Computed values

Task: estimate the PET-MAD-S 1.6 (machine-learned potential) result for W2Al3 in I4/mmm.
Answer: elastic modulus C11 150.5 GPa, elastic modulus C12 190.3 GPa, elastic modulus C13 117.4 GPa, elastic modulus C33 313.9 GPa and elastic modulus C44 101.3 GPa

Q: What does PBEsol give for antifluorite Rb₂Se (remark: without LO-TO splitting)?
A: The highest optical phonon frequency at Γ is 100 cm^-1.

Task: estimate the MACE-MPA-0+D3(BJ) (machine-learned potential) result for Al₂GaN₄Sc in No. 99.
Answer: compression modulus 221 GPa

Task: estimate the LDA result for tetragonal PtS (uniaxial strain ∥ [001]: -0.75%).
Answer: volume 18 Å³/atom
Experiment gives unstrained PtS (P42/mmc) a volume of 18.36 Å³/atom (diffraction).

Task: estimate the PBEsol result for γ-AlTi (-3% (001) biaxial strain).
Answer: density of electronic states g(E) within roughly 0.2 eV on either side of the Fermi level 0.928 states/eV per atom, average Fermi velocity 3.755 10⁵ m/s, direction-averaged ωp 5.275 eV, basal-plane Drude plasma energy ħω_p 5.427 eV, unscreened plasma frequency along c 4.957 eV and orientationally averaged ρλ figure of merit 7.976 10⁻¹⁶ Ω m²

Q: What does PBEsol give for rocksalt MgS in No. 225?
A: The heat of formation is -1.5 eV atom⁻¹.
Experimentally, MgS (Fm-3m) has a formation enthalpy of -346 kJ/mol (298.15 K).

Task: estimate the r²SCAN result for C₂SiTi in No. 160 (-0.75% (0001) biaxial strain).
Answer: ΔE vs. the undeformed cell 2.111 meV/atom and average of the two in-plane principal stresses (tension taken as positive) -3.213 GPa

Task: estimate the GW (G₀W₀@PBE) result for BN in No. 187 (-4.5% (0001) biaxial strain).
Answer: calculated Eg^dir 6.614 eV
In experiments on BN (hexagonal (layered), P63/mmc), the smallest direct gap is 6.42 eV (film, 300 K, photocurrent excitation spectroscopy).

Task: estimate the PBEsol result for wurtzite OZn in No. 186 (uniaxial strain ∥ [0001]: +1%).
Answer: ΔE vs. the undeformed cell 0.486 meV/atom and uniaxial stress (tension positive) 1.418 GPa

Task: estimate the PBE+SOC result for antifluorite Li2Se in Fm-3m (+1.5% biaxial strain in the (001) plane, other dimensions held).
Answer: direction-averaged hole mass mh (harmonic mean) 0.570 mₑ

Task: estimate the PET-OMAD-S (machine-learned potential) result for stishovite (O₂Si).
Answer: Voigt–Reuss–Hill shear modulus 203.4 GPa, Hill Young's modulus EH 491.7 GPa, elastic modulus C11 401.3 GPa, elastic modulus C12 190.8 GPa, elastic modulus C13 179.9 GPa and elastic modulus C33 687.0 GPa
Measurements on O2Si (P42/mnm) find a shear modulus of 220 GPa (stishovite (rutile structure), 298 K, isotropic average), a Young's modulus of 536.2 GPa (stishovite), a C11 of 453 GPa (stishovite (rutile structure), 298 K), a C12 of 211 GPa (stishovite (rutile structure), 298 K), a C13 of 203 GPa (stishovite (rutile structure), 298 K) and a C33 of 776 GPa (stishovite (rutile structure), 298 K).

Q: What does PBEsol give for D022 NbPd3 in I4/mmm?
A: The density of electronic states g(E) within roughly 0.2 eV on either side of the Fermi level is 0.464 states/eV per atom, the average Fermi velocity is 4.587 10⁵ m/s, the direction-averaged ωp is 4.492 eV, the basal-plane Drude plasma energy ħω_p is 4.838 eV, the unscreened plasma frequency along c is 3.703 eV and the orientationally averaged ρλ figure of merit is 13.05 10⁻¹⁶ Ω m².